Simulation summary

Formula	Symmetry	System	observed	Functional	Remark	Result
IrPtO4	Cmmm	-	-	DFT-PBE	-	theoretical bandgap energy 0.00 eV
wurtzite InN	-	(10-10) surface, thickness t = 12.2 Å	bulk InN (wurtzite, P63mc): band gap = 0.7 eV (298 K, approximate)	HSEsol	-	theoretical bandgap energy 0.84 eV
In4AlP4Sb	I-4	-	-	DFT-PBEsol	-	orientationally averaged effective hole mass (harmonic average) 0.150 m0; shear modulus (VRH average) 31.94 GPa; Hill-averaged Young's modulus 82.39 GPa; elastic constant C11 101.2 GPa; elastic constant C12 43.46 GPa
ZnSiO3	C2/m	-	-	DFT-PBE	without LO-TO splitting	ω_max(Γ) 884 cm^-1
defect chalcopyrite HgIn2Te4	I-4	Zr substituting for In (site 1 of 2), 10% Zr	undoped HgIn2Te4 (I-4): band gap = 0.86 eV	DFT-r2SCAN	-	theoretical largest energy gap near the Fermi level 1.049 eV; theoretical HOMO-LUMO energy gap ΔEHL 0.000 eV
FePd	R-3m	(10-10) surface, thickness t = 4.7 Å	-	DFT-PBE	-	magnetic moment 1.68 Bohr magnetons per atom
IrCuAl4	I422	-	-	DFT-r2SCAN	-	electronic density of states near the Fermi level (within about 0.4 eV) 0.370 states/eV per atom
InAlSbAs	P3m1	(11-20) surface, thickness t = 19.7 Å	-	PET-MAD-S 1.6 (machine-learned potential)	-	specific surface energy 0.53 J/m²
K4ZnP2	R-3m	Ga-for-Zn substitution (Ga_Zn), at a (0001) biaxial strain of +3% (ordered structure's axes), site fraction 1/4	-	DFT-PBEsol	-	a-axis length 5.745 Å; c 25.67 Å; atomic volume change ΔΩ/Ω0 0.045 %
zinc-blende AlP	F-43m	-	-	DFT-PBE	-	V/N 20.9 Å³/atom
IrSe2	C2/m	-	-	DFT-r2SCAN	-	electronic density of states near the Fermi level (within about 0.4 eV) 0.258 states/eV per atom
NiFe	P-6m2	(11-20) surface, thickness t = 6.2 Å	-	DFT-PBEsol	-	electronic density of states near the Fermi level (within about 0.2 eV) 1.052 states/eV per atom; spin polarization near EF -68.51 %; maximum local spin moment 2.956 μB